Calculated properties

L12 MnPt3 in Pm-3m, (111) surface, 9.1 Å film; LDA (VWN); D(E) averaged from about 0.2 eV below to about 0.2 eV above E<sub>F</sub>: 1.048 states/eV per atom; spin polarization near the Fermi level: 3.67 %; largest on-site spin moment: 3.939 Bohr magnetons
trigonal TiMoC in P3m1, trigonal, nitrogen-on-carbon substitution (N<sub>C</sub>), sublattice concentration 1/9; DFT-PBE; cell length a: 3.015 Å; unit-cell parameter c: 4.808 Å; average distance from the dopant site to its 6 nearest neighbors: 2.112 Å; relative variation of the volume per atom: -0.299 %
tetragonal SnO<sub>2</sub> in P4<sub>2</sub>/nmc, tetragonal; DFT-PBE; volume: 11.9 Å³ per atom; vs experiment: SnO2 (P42/mnm): volume = 11.91 Å³/atom (diffraction)
monoclinic NaCoZr<sub>2</sub>F<sub>11</sub> in C2/m, monoclinic, oxygen-on-fluorine substitution (O<sub>F</sub>) (site 5 of 5), x_O = 9.09%; revTPSS; net spin magnetization integrated over the cell: 4 Bohr magnetons; largest on-site spin moment: 3.103 Bohr magnetons
orthorhombic NiP in Pbca, orthorhombic, (010) facet, 6.9-Å-thick slab; DFT-PBE; D(E) averaged from about 0.4 eV below to about 0.4 eV above E<sub>F</sub>: 0.473 states/eV per atom
rhombohedral In<sub>2</sub>CuIrSn<sub>2</sub> in R-3m, rhombohedral, (11-20) facet, 4.5-Å-thick slab; DFT-PBE; vacuum work function: 4.33 eV
rhombohedral LiGaAsI in R3m, rhombohedral; DFT-PBE; formation energy per atom: -0.68 eV/atom
trigonal In<sub>3</sub>P<sub>2</sub>As in P3m1, trigonal; PET-OMat-S (machine-learned potential); formation energy per atom: -0.23 eV/atom
monoclinic GeSi<sub>2</sub>N<sub>4</sub> in P2<sub>1</sub>/m, monoclinic, (010) facet, 7.4-Å-thick slab; DFT-PBEsol; EA: 4.89 eV
YNbO4 in P2/c, (001) surface, 10.5 Å film; BLYP (remark: doubtful: it includes the strain energy of another functional's geometry); surface energy γ: 0.53 J/m2
monoclinic K<sub>2</sub>Na<sub>3</sub>Ag<sub>3</sub>Se<sub>4</sub> in Cm, monoclinic; DFT-PBE (remark: doubtful); hole effective mass m<sub>h</sub>* harmonically averaged over directions: 0.844 m0
NaGaSe2 in I4/mcm, (101) surface, 4.9 Å film; DFT-PBE; theoretical electronic band gap: 1.98 eV
Mn<sub>2</sub>Fe<sub>3</sub>, (001)-oriented slab, slab thickness ca. 13 Å, Miller indices {310} in the underlying cubic lattice, Co substitution at the outermost Mn positions; DFT-PBEsol; D(E) averaged from about 0.2 eV below to about 0.2 eV above E<sub>F</sub>: 1.203 states/eV per atom; spin polarization near the Fermi level: 21.60 %; largest on-site spin moment: 2.669 Bohr magnetons
CsKGeF6 in P3m1; DFT-PBEsol; electron band mass: 0.63 m0
Sr3HfTi2O9 in Cmmm, Ga substituting for Ti, 1 in 4; DFT-PBEsol (remark: doubtful: the moment doesn't fit the electron count, so bands are partly filled on this k-mesh); net spin magnetization integrated over the cell: 0.545 Bohr magnetons; largest on-site spin moment: 0.043 Bohr magnetons
CdInGaO4 in Imma; DFT-r2SCAN; compression modulus: 160 GPa
hcp Ag in P6<sub>3</sub>/mmc, hexagonal, (0001) facet, 14.5-Å-thick slab; PBE+SOC (remark: doubtful: it includes the strain energy of another functional's geometry); surface energy γ: 0.86 J/m2; vs experiment: Ag (Fm-3m): mean surface energy = 1.1 J/m² (at the melting point)
cubic Ta<sub>2</sub>MoCo in Fm-3m, cubic; MACE-MPA-0 (machine-learned potential); formation energy per atom: -0.16 eV/atom
Ta2W2Ge3Si5 in Pm, neutral Ge vacancy (next to 2 Ge, 3 Si, 2 Ta and 3 W), 24-atom cell, from the pure elements; PET-OMAD-S (machine-learned potential); formation enthalpy: 1.89 eV
hexagonal SnC in P6<sub>3</sub>mc, hexagonal, (10-10) facet, H-terminated 6.2 Å slab; DFT-PBEsol; ionization energy: 4.61 eV
Sc2In in P63/mmc, (10-10) surface, 17.3 Å film; DFT-PBEsol; vacuum work function: 3.78 eV
orthorhombic In<sub>2</sub>AlGaAsSb<sub>3</sub> in Amm2, orthorhombic; DFT-PBEsol; volume: 30.2 Å³ per atom
rhombohedral BiFeO<sub>3</sub> in R3c, rhombohedral, neutral interstitial oxygen (O<sub>i</sub>), 30-atom supercell; DFT-PBE; net spin magnetization integrated over the cell: 0.000 Bohr magnetons; largest on-site spin moment: 3.497 Bohr magnetons
tetragonal Ti<sub>2</sub>AuCuSi<sub>4</sub> in P-4m2, tetragonal, hafnium-on-titanium substitution (Hf<sub>Ti</sub>), sublattice concentration 1/8; DFT-PBEsol; D(E) averaged from about 0.4 eV below to about 0.4 eV above E<sub>F</sub>: 0.435 states/eV per atom